When LaIrF6 in Fm-3m is calculated with r2SCAN, the bulk modulus is 85 GPa.
We ran r2SCAN+rVV10 on K3LuAs2 in Ibam and found that its distance to the next valence band is 0.36 eV.
We ran r2SCAN+rVV10 on C7H7BN2O in P21/c and found that its electron effective mass is 7.90 electron masses.
When the 193Ir Mössbauer parameters of Zr3IrAu2Zn3 in P-62m is calculated with r2SCAN, the isomer shift against Ir metal (Ir) is 0.04 mm/s.
When SnSb4Se7 in P-3m1 is calculated with r2SCAN+rVV10, the field gradient Vzz (Sn) is -0.52 ×10²¹ V/m² and the field gradient's asymmetry (Sn) is 0.00.
When TaV2Ge6 in C222 is calculated with r2SCAN, the states at the Fermi level is 0.38 per eV per atom.
When K3In3OsO8 in R-3m is calculated with r2SCAN, the electron effective mass is 4.40 electron masses.
When C6H4Ag2N2O5 in P21/c is calculated with r2SCAN+rVV10, the distance to the next valence band is 0.00 eV.
When CaLa4Sn15 in P4/mmm is calculated with r2SCAN, the colour CIELAB (L*) is 88, the colour CIELAB (a*) is 0.00, the colour CIELAB (b*) is 3 and the colour CIELAB (C*) is 3.
When NdCuOTe in P4/nmm is calculated with HSE06 (remark: 4f levels left out), the calculated band gap is 2.23 eV. When it is measured, the band gap is 2.26 eV (293 K, optical absorption edge).
We ran r2SCAN on La2Mg4RuIr in Amm2 and found that its electrons per atom (filled shells, Ir 5d) is 8.5 and its band centre from the Fermi level (filled shells, Ir 5d) is -2.36 eV.
We ran r2SCAN on Ru6Ga5Al in Cmmm and found that its states at the Fermi level is 0.86 per eV per atom.
We ran r2SCAN+rVV10 on La4SiAsSe2 in P2/m and found that its elastic constant (C11) is 121 GPa, its elastic constant (C12) is 37.0 GPa, its elastic constant (C13) is 50.0 GPa, its elastic constant (C22) is 121 GPa, its elastic constant (C23) is 50.6 GPa and its elastic constant (C33) is 102 GPa.
We ran r2SCAN on Rb2PuO3 in C2/m and found that its site moments (Pu) is 3.63 μB.
We ran r2SCAN on Ra2Fe2OSe2F2 in I4/mmm and found that its electrons per atom (filled shells, Fe 3d) is 6.3, its band centre from the valence band top (filled shells, Fe 3d) is -3.03 eV, its electrons per atom (filled shells, O 2p) is 5.2, its band centre from the valence band top (filled shells, O 2p) is -4.47 eV, its electrons per atom (filled shells, Se 4p) is 5.2 and its band centre from the valence band top (filled shells, Se 4p) is -2.85 eV.
When W2(PO4)3 in P21/c is calculated with HSE06, the calculated band gap is 1.39 eV.